Computed values

crystal	symmetry	functional	volume per atom [Å³ per atom]	measured
Nb₃Au	No. 129	HSE	17.7	Nb3Au (Pm-3n): volume 17.66 Å³/atom (diffraction)